Calculated properties

| Crystal | Space group | System | Method | Result | measured |
|---|---|---|---|---|---|
| MgBr2 | P-3m1 | using the MgCl2 cell parameters | r²SCAN+D4 | calculated smallest valence-to-conduction band gap at the same k-point 5.766 eV | - |
| ordered NaBr0.25Cl0.75 | Pm-3m | +4.5% biaxial (001) strain at constant perpendicular cell length | HSE06@PBE | calculated smallest valence-to-conduction band gap at the same k-point 5.799 eV | - |
| ordered Zr0.75Hf0.25O2 | P-4m2 | +2% (001) biaxial strain | HSE06@PBE | calculated smallest valence-to-conduction band gap at the same k-point 5.858 eV | - |
| TlPbI2Br | P4/mmm | - | PBE0@PBE | calculated smallest valence-to-conduction band gap at the same k-point 2.370 eV | - |
| KCuO | I4/mmm | - | HSE06+D3(BJ) | calculated smallest valence-to-conduction band gap at the same k-point 3.001 eV | - |
| CdZn5O6 | P3m1 | - | DFT-PBEsol | calculated smallest valence-to-conduction band gap at the same k-point 0.171 eV | - |
| W2MoO9 | Cmmm | +4.5% (001) biaxial strain | LAK | calculated smallest valence-to-conduction band gap at the same k-point 1.089 eV | - |
| HfSnSe4 | P-3m1 | - | DFT-HSE06 | calculated smallest valence-to-conduction band gap at the same k-point 1.645 eV | - |
| ordered GaSe0.5S0.5 | R3m | - | HSE06@PBE | calculated smallest valence-to-conduction band gap at the same k-point 1.886 eV | - |
| Cu2BiSbO4 | P2_1/m | - | PBE+D3(BJ) | calculated smallest valence-to-conduction band gap at the same k-point 0.577 eV | - |
| LiBiO3 | R-3c | using the LiNbO3 cell parameters | PBE0@PBE | calculated smallest valence-to-conduction band gap at the same k-point 3.263 eV | unstrained LiBiO3 (Pccn): optical gap = 1.7 eV (diffuse reflectance) |
| BaFe2TiO6 | R3 | - | HSEsol | calculated smallest valence-to-conduction band gap at the same k-point 3.086 eV; max. atomic spin moment m_s 4.111 Bohr magnetons | - |
| Cs2S | P63/mmc | - | GW (G0W0 from LDA) | calculated smallest valence-to-conduction band gap at the same k-point 3.940 eV | - |
| beta-Ge3N4 | P63/m | +2.4% uniaxial strain along [0001], other dimensions held | HSE06@PBE | calculated smallest valence-to-conduction band gap at the same k-point 3.076 eV | - |
| ordered ZnSe0.25Te0.75 | I-42m | - | DFT (LDA) | calculated smallest valence-to-conduction band gap at the same k-point 0.933 eV | - |
| α-Si3N4 | P31c | - | PBE0@PBE | calculated smallest valence-to-conduction band gap at the same k-point 6.833 eV | optical gap = 5.6 eV (powder, diffuse reflectance edge) |
| Ti3SiC4 | P-43m | - | DFT-HSE06 | calculated smallest valence-to-conduction band gap at the same k-point 1.807 eV | - |
| WTeSe | - | 2D sheet, using the WTeS cell parameters | DFT-HSE06 | calculated smallest valence-to-conduction band gap at the same k-point 1.809 eV | - |
| cinnabar (HgS) | P3221 | -1.5% biaxial strain in the (10-10) plane | GW (G0W0 from PBE) | calculated smallest valence-to-conduction band gap at the same k-point 1.933 eV | unstrained HgS (P3121): band gap = 2.1 eV (red form) |
| Zn2InGaO5 | P6_3/mmc | - | HSE06@PBE | calculated smallest valence-to-conduction band gap at the same k-point 2.886 eV | band gap = 3.23 eV (powder, optical gap) |
| HP3-SiS2 | - | -0.8% (001) biaxial strain | GW (G0W0 from PBE) | calculated smallest valence-to-conduction band gap at the same k-point 4.682 eV | - |
| InGaSe2 | - | sheet, on the lattice of InGaS2 | HSE06@PBE | calculated smallest valence-to-conduction band gap at the same k-point 2.603 eV | - |
| rutile TiO2 | P4_2/mnm | +1.5% biaxial (100) strain at constant perpendicular cell length | TPSS | calculated smallest valence-to-conduction band gap at the same k-point 1.908 eV | unstrained TiO2 (rutile, P42/mnm): smallest direct gap = 3.2 eV |
| MgZnSSe | Pmm2 | - | TPSS | calculated smallest valence-to-conduction band gap at the same k-point 2.183 eV | - |